Calculated properties

Compound & Space group & System & expt. & Theory & Remark & Atomic volume [Å3/atom] \\
\hline
SnCe2SiO8 & I-4m2 & -2% biaxial strain in the (110) plane & - & GGA-PBE & - & 14.1 \\
Nb3Ta2N5 & P-6m2 & - & - & SevenNet-l3i5 (machine-learned potential) & - & 11.0 \\
HgO & P3221 & +1.5% biaxial strain in the (0001) plane & unstrained HgO (Imm2): volume = 16.13 Å³/atom (diffraction) & MACE-MPA-0+D3(BJ) (machine-learned potential) & - & 17.2 \\
In2TeSe & R3m & at 4 GPa & - & DFT-LDA & - & 27.4 \\
Zr2InS3 & P-3m1 & -0.8% biaxial strain in the (10-10) plane & - & GGA-PBE & - & 21.8 \\
HgCdSTe & R3m & at 0.5 GPa & - & CHGNet 0.3.0 (machine-learned potential) & - & 30.6 \\
4H-strontium manganite & P6_3/mmc & -4.5% biaxial strain in the (0001) plane & unstrained SrMnO3 (P63/mmc): volume = 11.64 Å³/atom (diffraction) & GGA-PBE & not the ground state & 11.3 \\
SnSi2O6 & C2 & - & - & rigid-ion Morse (force field) & - & 14.8 \\
B2 TiNi & Pm-3m & - & TiNi (P21/m): volume = 13.68 Å³/atom (diffraction) & PET-OMat-S (machine-learned potential) & - & 13.6 \\
CdCaS2O8 & Amm2 & +1.2% uniaxial strain along [100] & - & SevenNet-0 (machine-learned potential) & - & 13.1 \\
Al3InAs4 & Amm2 & - & - & SevenNet-l3i5+D3(BJ) (machine-learned potential) & - & 24.2 \\
InGaN2 & P4/nmm & - & - & GGA-PBE & - & 11.5 \\
Zr3TiS2Se6 & Pm & - & - & PBE+D3(BJ) & - & 22.9 \\
CuPt-ordered GaAlAs2 & R3m & - & - & r2SCAN+D3(BJ) & - & 22.5 \\
Si5C3Ge2 & I-4m2 & +1.6% biaxial strain in the (001) plane & - & SevenNet-l3i5 (machine-learned potential) & doubtful: it relaxed to a cell whose proportions differ from the given one's by over 8% & 14.5 \\
CoCu3 & Imm2 & - & - & WC & - & 11.1 \\